Simulation summary

[optB88-vdW] AuIn2 (space group Fm-3m), +1.5% uniaxial strain along [110] (remark: without LO-TO splitting): highest-frequency Γ mode without LO–TO splitting = 118 cm⁻¹
[HSE06 hybrid DFT] Ga2In2TeS3Se2 (space group P1) (remark: without LO-TO splitting): highest-frequency Γ mode without LO–TO splitting = 387 cm⁻¹
[BLYP] Li2MgZnBi2 (space group P-4m2) (remark: without LO-TO splitting): highest-frequency Γ mode without LO–TO splitting = 288 cm⁻¹
[r2SCAN meta-GGA] ScAsO3 (space group R3m) (remark: without LO-TO splitting): highest-frequency Γ mode without LO–TO splitting = 750 cm⁻¹
[r2SCAN meta-GGA] Ge2BiAsSe5 (space group Cm) (remark: without LO-TO splitting): highest-frequency Γ mode without LO–TO splitting = 236 cm⁻¹
[DFT-LDA] MgSe2 (space group R-3m), (0001) biaxial strain, ε = +1.2% (remark: without LO-TO splitting): highest-frequency Γ mode without LO–TO splitting = 274 cm⁻¹
[DFT (PBEsol)] HfNiBi (space group F-43m), (110) biaxial strain, ε = -3% (remark: without LO-TO splitting): highest-frequency Γ mode without LO–TO splitting = 220 cm⁻¹
[DFT (PBEsol)] CdPb2Sn2Te5 (space group Imm2), on the lattice of MgPb2Sn2Te5 (remark: without LO-TO splitting): highest-frequency Γ mode without LO–TO splitting = 121 cm⁻¹
[HSE06 hybrid DFT] CaZrHf2O7 (space group C2), (001) biaxial strain, ε∥ = +2%, ε⊥ = 0 (remark: without LO-TO splitting): highest-frequency Γ mode without LO–TO splitting = 816 cm⁻¹
[PET-MAD-S 1.6 (machine-learned potential)] BaSrPtGa (space group R3m), under 2 GPa (remark: without LO-TO splitting): highest-frequency Γ mode without LO–TO splitting = 191 cm⁻¹
[DFT (PBEsol)] rock-salt CdS, (110) biaxial strain, ε = -0.5% (remark: without LO-TO splitting): highest-frequency Γ mode without LO–TO splitting = 154 cm⁻¹ [observed: CdS (F-43m): highest zone-centre phonon 246 cm⁻¹ (film, 4.1 nm, 100 K, in situ resonant Raman)]
[DFT (PBEsol)] ordered In0.25Al0.75N (space group Amm2), (001) biaxial strain, ε = +1.5% (remark: without LO-TO splitting): highest-frequency Γ mode without LO–TO splitting = 724 cm⁻¹
[PET-OMat-S (machine-learned potential)] In3AlAs2Bi2 (space group P3m1), at the lattice parameters of In3AlAs2Sb2 (remark: without LO-TO splitting): highest-frequency Γ mode without LO–TO splitting = 327 cm⁻¹
[DFT (PBEsol)] Rb4ClBr3 (space group Pm-3m), +2.4% uniaxial strain along [110] (remark: without LO-TO splitting): highest-frequency Γ mode without LO–TO splitting = 98 cm⁻¹
[DFT (PBEsol)] TiCoPtAl (space group I-4m2) (remark: without LO-TO splitting): highest-frequency Γ mode without LO–TO splitting = 363 cm⁻¹
[DFT (PBEsol)] SnGe2SiO8 (space group P-4) (remark: without LO-TO splitting): highest-frequency Γ mode without LO–TO splitting = 982 cm⁻¹